First-principles data

| Compound | Symmetry | Case | Functional | Remark | Result | expt. |
|---|---|---|---|---|---|---|
| aluminum diboride | P6/mmm | uniaxially strained by +1% along [112̄0] | optB86b-vdW | - | density of states within about 0.2 eV of the Fermi energy 0.125 states/eV per atom; total energy per atom referenced to zero strain 1.419 meV atom⁻¹; uniaxial normal stress (compression negative) 5.297 GPa | - |
| GaAl₃BP₅ | R3m | under biaxial strain of +0.5% in the (101̄0) plane | r2SCAN | - | volume per atom 19 Å3/atom | - |
| potassium mercury phosphide (K₄HgP₂) | R3̄m | biaxially strained by +1% in the (112̄0) plane, cell otherwise fixed | HSE06@PBE | - | calculated direct gap Eg,dir 1.587 eV | - |
| AgBiSb₂Te₄ | Cmmm | - | MS-PBEl | - | density of states within about 0.4 eV of the Fermi energy 0.440 states/eV per atom | - |
| InGaBi₂ intermetallic | C2/m | - | LDA | - | density of states within about 0.2 eV of the Fermi energy 0.389 states/eV per atom | - |
| GdNiBi₂ intermetallic | P4/nmm | - | HSE06 | - | density of states within about 0.2 eV of the Fermi energy 0.416 states/eV per atom; spin polarization around the Fermi energy -4.88 %; highest spin moment of any atom 6.912 Bohr magnetons | - |
| ZrCo2P2 | I4/mmm | - | WC | - | formation energy from the elements -1.0 eV per atom | - |
| CsIBr | Cm | Cm ordering, 25% unlike pairs | PBEsol | - | total energy with respect to the Cm configuration with 100% unlike-atom pairs 10.46 meV atom⁻¹ | - |
| Cu₂Al₃ intermetallic | I4/mmm | - | PBEsol | - | density of states within about 0.2 eV of the Fermi energy 0.343 states/eV per atom | - |
| palladium monotelluride | Fm3̄m | - | HSEsol | - | density of states within about 0.2 eV of the Fermi energy 0.474 states/eV per atom; ⟨vF⟩ 12.07 10⁵ m/s; energy relative to the P63/mmc phase 90.73 meV atom⁻¹ | - |
| magnesium lead sulfide (MgPb₄S₅) | R3̄m | uniaxially strained by -1% along [112̄0] | PET-MAD-S 1.6 (machine-learned potential) | - | total energy per atom referenced to zero strain 0.428 meV atom⁻¹; uniaxial normal stress (compression negative) -0.559 GPa | - |
| Sc₂CrNi₉ intermetallic | P4/mmm | - | PET-OMat-S (machine-learned potential) | - | bulk modulus 157 GPa | - |
| HfSe2 | R-3m | - | r2SCAN+D3(BJ) | - | volume per atom 25 Å3/atom | - |
| NiPd₂Fe intermetallic | P4/mmm | under biaxial strain of -1% in the (001) plane | MVS | doubtful | ⟨vF⟩ 3.611 10⁵ m/s | - |
| SrEuAg₂Cu₂Ge₄ | C222 | - | HSE06 | - | net magnetic moment μ 0.7 μB/atom | - |
| Pt₄CoCuAl₆ intermetallic | I4/mmm | - | r2SCAN | - | density of states within about 0.4 eV of the Fermi energy 0.339 states/eV per atom | - |
| Ga₂Si₂O₇ | C2/m | - | GW (G0W0 from HSE06) | - | calculated band gap Eg 6.9 eV | - |
| Hg₅ZnS₂Te₄ | P3m1 | - | Stillinger-Weber (force field) | - | bulk modulus 50 GPa | - |
| Sc₂OsNi intermetallic | P4/mmm | - | LDA | - | formation energy from the elements -0.5 eV per atom | - |
| uranium ruthenium antimonide (URuSb₂) | P4/nmm | - | PET-OMat-S (machine-learned potential) | without LO-TO splitting | maximum zone-center phonon frequency (no LO-TO splitting) 193 cm^-1 | - |
| C14H24Si2 | C2/m | at 1.5 GPa | rVV10 | - | volume per atom 9 Å3/atom | C14H24Si2 (C2/m) at ambient pressure: volume 10.27 Å³/atom (173 K, diffraction) |
| C5H12Se4 | I-4 | - | r2SCAN+rVV10 | - | ρ 2.470 g cm⁻³; mean nearest-neighbor separation 1.257 Å; lattice parameter a 7.939 Å; average first-shell bond length around the Se site 1.474 Å | - |
| magnesium zinc selenide (MgZnSe₂) | R3m | - | GW (G0W0 from HSE06) | - | calculated band gap Eg 3.4 eV | - |
| niobium zirconium titanium nitride (NbZr₂TiN₂) | Amm2 | - | mBEEF | - | density of states within about 0.2 eV of the Fermi energy 0.441 states/eV per atom | - |